Computed values

TaReS3Te [P3m1] / PET-OMAD-S (machine-learned potential) (remark: doubtful: it includes the strain energy of another functional's geometry) / E_form: -0.61 eV/atom
SiO2 [P6422], +4.5% uniaxial strain along [1-100], other dimensions held / non-SCC DFTB (tight binding) / strain energy E_s: 17.06 meV/atom / σ (uniaxial, tension positive): 9.318 GPa
ordered Ba0.8Sr0.2ZrO3 [Cmmm, No. 65], +2.25% biaxial strain in the (001) plane / PBE / computed band gap E_g: 3.02 eV
tausonite (SrTiO3), +1% uniaxial strain along [110] / HSEsol / computed band gap E_g: 3.22 eV; vs lab value: unstrained SrTiO3 (perovskite, Pm-3m): band gap = 3.27 eV
La3YO6 [Cm, No. 8] / r2SCAN / m_e*: 1.25 m₀
face-centered cubic Ta / EAM (force field) / atomic volume: 17.7 Å³ per atom; vs lab value: Ta (P-421m): volume = 18.34 Å³/atom (diffraction)
PbTiO3 [R32] / PBE / computed E_g^dir: 0.600 eV
Mg2SnGeO6 [R3], -0.8% uniaxial strain along [1-100] / vdW-DF-C09 (remark: doubtful) / m_h* (harmonic average over directions): 1.786 m₀
NiAg2 [Immm, No. 71] / LDA (remark: without LO-TO splitting) / ω_max(Γ): 217 cm⁻¹
WReS2Te2 [P-6m2] / PBE+D3(BJ) / atomic volume: 19.9 Å³ per atom
SnMoS4 [P-6m2, No. 187] / PET-MAD-S 1.6+D3(BJ) (machine-learned potential) (remark: without LO-TO splitting) / ω_max(Γ): 412 cm⁻¹
Li2ZrTeO6 [R3, No. 146], +1.6% biaxial strain in the (0001) plane, other dimensions held / SevenNet-0 (machine-learned potential) / strain energy E_s: 4.631 meV/atom / mean in-plane stress (negative in compression): 3.982 GPa
TaMoSe2Te2 [P-6m2, No. 187] / MACE-MPA-0 (machine-learned potential) (remark: doubtful: it includes the strain energy of another functional's geometry) / E_form: -0.57 eV/atom
Pb2TiSnO6 [P4/mmm, No. 123], at 15 GPa / PBE / computed E_g^dir: 1.791 eV
NbPCl [P-6m2, No. 187] / PBE+D3(BJ) / E_form: -0.52 eV/atom
Mo2RuCuAl8 [Pmm2], -2% biaxial strain in the (001) plane / r2SCAN / DOS near E_F (about ±0.4 eV): 0.430 states/eV per atom / strain energy E_s: 15.20 meV/atom / mean in-plane stress (negative in compression): -7.217 GPa
Co5Ge2Si3 [C2/m] / LDA (remark: doubtful: it includes the strain energy of another functional's geometry) / E_form: -0.37 eV/atom
C54 TiSi2 [Fddd, No. 70], +2% biaxial strain in the (001) plane / BLYP / atomic volume: 15.6 Å³ per atom; vs lab value: unstrained TiSi2 (Fddd): volume = 14.14 Å³/atom (diffraction)
Li2PdGa [F-43m, No. 216] / PBEsol / ρ: 5.812 g cm⁻³ / average distance from each atom to its closest neighbor: 2.603 Å / cell length a: 6.011 Å / average of the 8 shortest interatomic distances from the Ga site: 2.603 Å
In2Ga6TeSe7 [P3m1], +1.8% shear strain between [1-100] and [0001] / PBE+D3(BJ) / m_e*: 0.08 m₀
pyrochlore Y2Mn2O7, +1.5% biaxial strain in the (001) plane / PBE+U / net magnetic moment μ: 0.55 μB/atom; vs lab value: unstrained Y2Mn2O7 (Fd-3m): saturation moment per atom = 0.4818 μB (powder, 5 K, magnetization versus field)
SnO2 [P4_2/nmc, No. 137], on the lattice of ZrO2 / PBE / wavenumber of the lowest-lying optical phonon at the Brillouin zone centre (negative if imaginary): -75.66 cm⁻¹
rock-salt LaTe [Fm-3m] / PBEsol / DOS near E_F (about ±0.2 eV): 0.679 states/eV per atom / mean magnitude of the group velocity on the Fermi surface: 6.541 10⁵ m/s / G_H: 23.13 GPa / Young's modulus (Voigt–Reuss–Hill average): 61.74 GPa / elastic stiffness coefficient c11: 160.9 GPa / elastic stiffness coefficient c12: 12.93 GPa
TiSO5 [Pnma, No. 62], +0.8% biaxial strain in the (100) plane / PET-OMAD-S (machine-learned potential) / strain energy E_s: 0.865 meV/atom / mean in-plane stress (negative in compression): 1.261 GPa
Hf2ZrMoN4 [P2/m] / PET-OMat-S (machine-learned potential) / bulk modulus B_0: 262 GPa
LaSc2N3 [P-3m1, No. 164] / r2SCAN / wavenumber of the lowest-lying optical phonon at the Brillouin zone centre (negative if imaginary): 80.24 cm⁻¹
kyanite (Al2SiO5), +1% uniaxial strain along [001] / PBE / m_e*: 0.40 m₀
ordered In0.5Ga0.5Se [R3m, No. 160] / SevenNet-0+D3(BJ) (machine-learned potential) / bulk modulus B_0: 32 GPa
tetragonal NaBH4 [P4_2/nmc, No. 137], started as P-421c / PBEsol / computed band gap E_g: 6.00 eV
CoZnO2 [Cm, No. 8] / LDA / net magnetic moment μ: 0.00 μB/atom
CuAu-ordered InGaP2 [P-4m2] / PBEsol / bulk modulus B_0: 75 GPa
Nb3AsP2 [Cm], +3% biaxial strain in the (001) plane / PBE / DOS near E_F (about ±0.4 eV): 0.297 states/eV per atom